First-principles data

According to r²SCAN, sodium beryllium phosphate [I4̄, No. 82] has an average volume per atom of 11.4 Å3/atom. As measured, NaBePO4 (P21/c) has a volume of 10.65 Å³/atom (diffraction).
According to r2SCAN+rVV10, NpSn2F8 [C2/m] has an average volume per atom of 14.2 Å3/atom.